Computed values

1. InB2As2P (P3m1): DFT-PBE electronic density of states near the Fermi level (within about 0.4 eV) 0.261 states/eV per atom
2. GeTaCSn (P3m1, no. 156), at a pressure of 4 GPa: revPBE electronic density of states near the Fermi level (within about 0.4 eV) 0.457 states/eV per atom
3. SnSi2CGe2 (P3m1, no. 156), at a pressure of 5 GPa: rSCAN electronic density of states near the Fermi level (within about 0.4 eV) 0.104 states/eV per atom
4. L10 iron palladium (P4/mmm, no. 123), FM spin arrangement: DFT-PBEsol electronic density of states near the Fermi level (within about 0.4 eV) 0.734 states/eV per atom, spin polarization near the Fermi level -57.72 %, maximum site-projected spin moment 2.857 Bohr magnetons; vs experiment: FePd (P4/mmm): ordered moment 3.01 μB (for Fe, extrapolated from room temperature to 0 K, by neutron diffraction)
5. ScTiN2 (scandium titanium nitride) (P-3m1, no. 164): AM05 electronic density of states near the Fermi level (within about 0.4 eV) 0.259 states/eV per atom
6. intermetallic BePd (Pm-3m, no. 221), in the MnPd lattice: WC electronic density of states near the Fermi level (within about 0.4 eV) 0.423 states/eV per atom
7. NbMo3S7Se (Pm, no. 6): r2SCAN+rVV10 electronic density of states near the Fermi level (within about 0.4 eV) 0.272 states/eV per atom
8. intermetallic MnCo2Al (I4/mmm, no. 139): DFT (LDA) electronic density of states near the Fermi level (within about 0.4 eV) 0.867 states/eV per atom, maximum site-projected spin moment 2.438 Bohr magnetons
9. AlBNAs (P3m1, no. 156): DFT (LDA) electronic density of states near the Fermi level (within about 0.4 eV) 0.251 states/eV per atom
10. La4Sb3 (I-43d), -2.4% uniaxial strain along [111]: DFT-PBEsol electronic density of states near the Fermi level (within about 0.4 eV) 0.935 states/eV per atom
11. TaNb3O8 (tantalum niobium oxide) (Cmmm, no. 65): SCAN electronic density of states near the Fermi level (within about 0.4 eV) 0.422 states/eV per atom
12. Nb2S3Se (P-3m1, no. 164), ordered, space group P-3m1, 20% unlike pairs: vdW-DF-C09 (remark: doubtful) electronic density of states near the Fermi level (within about 0.4 eV) 0.695 states/eV per atom
13. TiRuSi (titanium ruthenium silicide) (Pnma, no. 62), shear strain of +1.5% between the [001] and [010] directions: DFT-PBE electronic density of states near the Fermi level (within about 0.4 eV) 0.608 states/eV per atom, energy relative to the unstrained structure 1.054 meV/atom, τ_shear 1.529 GPa
14. Li2Fe2PAs (P4mm, no. 99), AFM, alternating (001) planes: LAK electronic density of states near the Fermi level (within about 0.4 eV) 0.533 states/eV per atom, maximum site-projected spin moment 2.380 Bohr magnetons
15. Zr3NbTi4Si8 (zirconium niobium titanium silicide) (Pmm2, no. 25): DFT-PBEsol electronic density of states near the Fermi level (within about 0.4 eV) 0.579 states/eV per atom
16. intermetallic Li2AgBi (Fm-3m, no. 225): RPBE electronic density of states near the Fermi level (within about 0.4 eV) 0.229 states/eV per atom
17. MnNi (P4/mmm), on the lattice of MnPd: DFT-PBE electronic density of states near the Fermi level (within about 0.4 eV) 0.807 states/eV per atom, maximum site-projected spin moment 3.747 Bohr magnetons
18. C14 TiMn2, +3% [1-100] uniaxial strain: rSCAN electronic density of states near the Fermi level (within about 0.4 eV) 1.188 states/eV per atom
19. ScRh6C2S2 (Pm, no. 6): PW91 electronic density of states near the Fermi level (within about 0.4 eV) 0.580 states/eV per atom
20. Sb10Te3 (R-3m, no. 166), -3% (0001) biaxial strain: DFT-PBE electronic density of states near the Fermi level (within about 0.4 eV) 0.237 states/eV per atom
21. SrInGe (Pnma): revPBE electronic density of states near the Fermi level (within about 0.4 eV) 0.339 states/eV per atom
22. Hf3CN2 (C2/m, no. 12), -1% (001) biaxial strain: DFT-r2SCAN electronic density of states near the Fermi level (within about 0.4 eV) 0.238 states/eV per atom, energy relative to the unstrained structure 5.018 meV/atom, average in-plane stress (σxx + σyy)/2 (tensile > 0) -6.766 GPa
23. chromium(III) nitride (I4/mmm, no. 139): MS2 (remark: doubtful) electronic density of states near the Fermi level (within about 0.4 eV) 0.069 states/eV per atom
24. HfTi3Si4 (hafnium titanium silicide) (Pmn21, no. 31), -1.5% biaxial strain in (001), no Poisson relaxation: DFT-PBEsol (remark: doubtful: the average over energy may be far from the value at the Fermi level itself, and can even change the other way) electronic density of states near the Fermi level (within about 0.4 eV) 0.342 states/eV per atom